DFT results

According to optB88-vdW, PtSi8Ti6Zr [#6] has a calculated band-gap energy of 0.00 eV.
According to DFT-PBE, Sn3As4 [Fd-3m] has a calculated band-gap energy of 0.00 eV.
At the DFT-PBEsol level, Ba2ZrTe4 [I4/mmm] (-0.8% biaxial strain in the (001) plane) shows a calculated band-gap energy of 0.00 eV.
At the GW (G₀W₀@PBE) level, La2MgO4 [#139] shows a calculated band-gap energy of 3.96 eV.
According to DFT-PBE, F2NbSe [#123] (at the lattice parameters of NbSF2) has a calculated band-gap energy of 0.00 eV.
According to GW (G₀W₀@PBE), AgAsNF [R3m] has a calculated band-gap energy of 1.32 eV.
At the optB88-vdW level, KAgF3 (potassium trifluoroargentate(II)) [#140] shows a calculated band-gap energy of 0.00 eV.
According to GW (G₀W₀@PBE), InAl2P3 [P3m1] (+2% uniaxial strain along [1-100], other dimensions held) has a calculated band-gap energy of 1.87 eV.
According to GW (G₀W₀@PBE), macedonite (lead titanate) has a calculated band-gap energy of 3.24 eV.
According to rSCAN, InGa5Sb2As4 [Pm] has a calculated band-gap energy of 0.00 eV.
According to HSE06@PBE, a 2D form of Mo2S5Se3W2 (uniaxial strain ε_yy = +3.6%, y in-plane and ⊥ shortest lattice vector) has a calculated band-gap energy of 1.85 eV.
At the optB86b-vdW level, tetragonal perovskite strontium zirconate (uniaxial strain ∥ [110]: -3%) shows a calculated band-gap energy of 3.60 eV.
At the PBEsol+SOC level, Pd2SeTe [#187] (biaxial ε_∥ = +2%, (11-20) plane) shows a calculated band-gap energy of 0.00 eV.
At the DFT-PBEsol level, Cd2Fe3Mn3 [#187] shows a calculated band-gap energy of 0.00 eV.
At the DFT-PBE level, Cd2STe [#115] (biaxial ε_∥ = +1.5%, (110) plane) shows a calculated band-gap energy of 0.36 eV.
According to GW (G₀W₀@PBE), In3GaP4 [Amm2] has a calculated band-gap energy of 1.22 eV. Experimentally, In0.75Ga0.25P (P63mc) has a band gap of 1.6 eV (nanostructure, 10 K, photoluminescence assigned to band-to-band emission).